compound & space group & case & theory & remark & result & expt. \\
\hline
cesium vanadium bromide (CsVBr$_3$) & P6$_3$/mmc & +4.5% biaxial strain in the (10-10) plane & PBEsol & not the ground state & lattice parameter c 6.673 angstrom; mass density 4.290 g/cm^3; average nearest-neighbour interatomic distance 2.830 angstrom; minimum first-shell distance around Cs 3.675 angstrom; maximum distance from Cs to its first-shell neighbors 4.108 angstrom; relative change in the (10-10) interplanar spacing -2.285 % & unstrained CsVBr3 (P63/mmc): a = 7.57, c = 6.32 Å (diffraction) \\
iron nickel sulfide (FeNi$_3$S$_8$) & R-3 & - & MACE-MPA-0 (machine-learned potential) & - & cell volume per atom 14.2 Å³/atom & - \\